Computed values

Formula & Symmetry & System & Method & Remark & Result & observed \\
\hline
PdHg & P213 & - & DFT (r2SCAN) & - & lattice constant a 5.253 Å & a = 5.22 Å (FeSi type (B20)) \\
Gd-doped wurtzite AlN with Gd on 16.7% of cation sites & - & zero pressure, one Al40Gd8N48 SQS & DFT (r2SCAN) & not checked against measurements & lattice constant a 3.232 Å; lattice constant c 5.115 Å & - \\
Ruddlesden-Popper Sr3Hf2O7 & - & (001) film at +2% biaxial strain, space group Cmc21, the ideal Ruddlesden-Popper cell's axes a ≤ b & DFT (LDA) & not checked against measurements & lattice constant a 4.125 Å; lattice constant b 4.125 Å; lattice constant c 20.214 Å; volume per formula unit 172.02 Å³; mean bond angle at the anions that join octahedra 159.2 degrees & - \\
In-doped wurtzite AlN with In on 33.3% of cation sites & - & (0001) film, 0% epitaxial strain, one Al32In16N48 SQS supercell & r2SCAN+rVV10 & not checked against measurements & lattice constant a 3.242 Å; lattice constant c 5.225 Å & - \\
polar o-HfO2 co-doped on the cation sublattice with Y (3.12%) and Nb (3.12%) & - & zero pressure, one Hf30YNbO64 SQS & hybrid DFT (HSE06) & not checked against measurements & lattice constant a 5.251 Å; lattice constant b 5.039 Å; lattice constant c 5.067 Å & - \\
Hf-doped rocksalt AlN with Hf on 12.5% of cation sites and charge-compensating cation vacancies on 4.17% & - & zero pressure, one Al40Hf6N48 SQS & DFT (r2SCAN) & not checked against measurements & lattice constant a 4.132 Å & - \\
random zinc-blende Ga0.833In0.167As alloy & - & - & DFT (r2SCAN) & - & lattice constant a 5.741 Å; mean As-Ga bond length 2.463 Å; mean As-In bond length 2.608 Å & - \\
rock salt AlN with Zn on 33.3% of the cation sites and Ta on 16.7% of the cation sites & - & stress-free, one quasi-random Al24Zn16Ta8N48 cell & r2SCAN+rVV10 & not checked against measurements & lattice constant a 4.218 Å & - \\
perovskite-type SrTiO3 & - & (001) thin film with in-plane lattice fixed to that of CaRuO3, I4cm structure, pseudocubic frame with a ≤ b & DFT (LDA) & not checked against measurements & lattice constant a 3.772 Å; lattice constant b 3.772 Å; lattice constant c 3.941 Å; volume per formula unit 56.08 Å³; mean bond angle at the anions that join octahedra 168.3 degrees & - \\
MoSi2-type Ti2Zn & - & - & RPBE & - & lattice constant a 3.041 Å; lattice constant c 10.927 Å & a = 3.036, c = 10.678 Å (C11_b (MoSi2 type)) \\
polar o-Hf0.5Zr0.5O2 with 6.25% of the cations replaced by Gd and 1.56% of the O sites left vacant as compensation & - & (001) film, +1% epitaxial strain, one Hf15Zr15Gd2O63 SQS supercell & DFT (LDA) & not checked against measurements & lattice constant a 5.265 Å; lattice constant b 5.065 Å; lattice constant c 5.011 Å & - \\
polar orthorhombic (Pca21) ZrO2 with Ta on 12.5% of the cation sites and N on 6.25% of the anion sites & - & stress-free, one quasi-random Zr28Ta4O60N4 cell & r2SCAN+rVV10 & not checked against measurements & lattice constant a 5.257 Å; lattice constant b 5.038 Å; lattice constant c 5.072 Å & - \\
layered hexagonal (held flat) ZnO with Mg on 25% of the cation sites & - & stress-free, one quasi-random Zn36Mg12O48 cell & r2SCAN+rVV10 & not checked against measurements & lattice constant a 3.434 Å; lattice constant c 4.359 Å & - \\
Ca,O-codoped wurtzite Al0.67Sc0.33N with 4.17% of the cation sites occupied by Ca and 4.17% of the anion sites by O & - & zero pressure, one Al30Sc16Ca2N46O2 SQS & DFT (LDA) & not checked against measurements & lattice constant a 3.289 Å; lattice constant c 4.856 Å & - \\
polar o-HfO2 co-doped on the cation sublattice with Y (6.25%) and Nb (6.25%) & - & zero pressure, one Hf28Y2Nb2O64 SQS & DFT (r2SCAN) & not checked against measurements & lattice constant a 5.257 Å; lattice constant b 5.043 Å; lattice constant c 5.072 Å & - \\
HfSn2 & P6222 & - & DFT (r2SCAN) & - & lattice constant a 5.505 Å; lattice constant c 7.639 Å & a = 5.487, c = 7.625 Å \\
polar orthorhombic (space group No. 29) HfO2 with Y on 6.25% of cation sites, compensating V_O on 1.56% and uncompensated V_O on 3.12% of O sites & - & zero pressure, one Hf30Y2O61 SQS & DFT (LDA) & not checked against measurements; an electronic state is unsure & lattice constant a 5.188 Å; lattice constant b 4.994 Å; lattice constant c 5.008 Å & - \\
polar orthorhombic (Pca21) HfO2 with Ca on 3.12% of the cation sites and compensating vacancies on 1.56% of the O sites & - & (001) film at 0% biaxial strain, one quasi-random Hf31CaO63 cell & DFT (LDA) & not checked against measurements & lattice constant a 5.185 Å; lattice constant b 4.981 Å; lattice constant c 5.017 Å & - \\
layered hexagonal phase of AlN with a scandium cation fraction of 33.3%, constrained to stay flat & - & epitaxially strained to the (0001) plane of the wurtzite phase at -3% biaxial strain, single Al32Sc16N48 SQS & DFT (LDA) & not checked against measurements & lattice constant a 3.148 Å; lattice constant c 4.526 Å & - \\
180° domain wall on the (100) plane in tetragonal PbTi0.750Zr0.250O3 & - & 1 random config., N_sites = 180 & r2SCAN+rVV10 & - & lattice constant a (of a single domain) 3.945 Å; lattice constant c (of a single domain) 4.180 Å & - \\
perovskite SrTiO3 with 1 La for Sr and 1 Al for Ti in 4 formula units & - & lowest arrangement found, (001) film at -1% biaxial strain, space group P2, pseudocubic axes a ≤ b & r2SCAN+rVV10 & not checked against measurements; for one orientation of the dopants & lattice constant a 3.827 Å; lattice constant b 3.827 Å; lattice constant c 3.911 Å; volume per formula unit 57.27 Å³; mean bond angle at the anions that join octahedra 171.9 degrees & - \\
YCo2B2 & I4/mmm & - & RPBE & - & lattice constant a 3.5703 Å; lattice constant c 9.5142 Å & a = 3.56 Å (298 K) \\
polar orthorhombic (Pca21) HfO2 with Mg on 3.12% of the cation sites and compensating vacancies on 1.56% of the O sites & - & (001) film at +1% biaxial strain, one quasi-random Hf31MgO63 cell & DFT (PBEsol) & not checked against measurements & lattice constant a 5.273 Å; lattice constant b 5.066 Å; lattice constant c 5.023 Å & - \\
wurtzite BeO with Zn on 16.7% of the cation sites & - & stress-free, one quasi-random Be40Zn8O48 cell & DFT (r2SCAN) & not checked against measurements & lattice constant a 2.785 Å; lattice constant c 4.515 Å & - \\
Si,C-codoped wurtzite Al0.75Sc0.25N with 4.17% of the cation sites occupied by Si and 4.17% of the anion sites by C & - & zero pressure, one Al34Sc12Si2C2N46 SQS & hybrid DFT (HSE06) & not checked against measurements & lattice constant a 3.223 Å; lattice constant c 4.985 Å & - \\
zinc blende AlN with La on 25% of the cation sites & - & stress-free, one quasi-random Al36La12N48 cell & DFT (PBEsol) & not checked against measurements & lattice constant a 4.651 Å & - \\
(Li, Hf)-codoped w-GaN with Li on 8.33% and Hf on 16.7% of cation sites & - & zero pressure, one Ga36Hf8Li4N48 SQS & r2SCAN+rVV10 & not checked against measurements & lattice constant a 3.257 Å; lattice constant c 5.179 Å & - \\
layered hexagonal phase of Al0.67Sc0.33N with a gallium cation fraction of 16.7%, constrained to stay flat & - & epitaxially strained to the (0001) plane of the wurtzite phase at -1% biaxial strain, single Al24Sc16Ga8N48 SQS & DFT (LDA) & not checked against measurements & lattice constant a 3.217 Å; lattice constant c 4.548 Å & - \\
zinc blende Al0.75Sc0.25N with Si on 6.25% of the cation sites and compensating vacancies on 2.08% of the cation sites & - & stress-free, one quasi-random Al32Sc12Si3N48 cell & DFT (LDA) & not checked against measurements & lattice constant a 4.449 Å & - \\
Y11Ni4In9 & Cmmm & axis convention c < a < b & DFT (r2SCAN) & - & lattice constant a 14.405 Å; lattice constant b 21.633 Å; lattice constant c 3.643 Å & a = 14.327 Å (polycrystal, powder X-ray diffraction, on the paper's own axes) \\
h-BN-like Al0.75Sc0.25N with 12.5% Zr and 4.17% compensating vacancies on the cation sublattice, constrained to be planar & - & zero pressure, one Al28Sc12Zr6N48 SQS & DFT (r2SCAN) & not checked against measurements & lattice constant a 3.462 Å; lattice constant c 4.369 Å & - \\
Ni2HfGa & Fm-3m & - & RPBE & - & lattice constant a 6.141 Å & a = 6.045 Å (diffraction) \\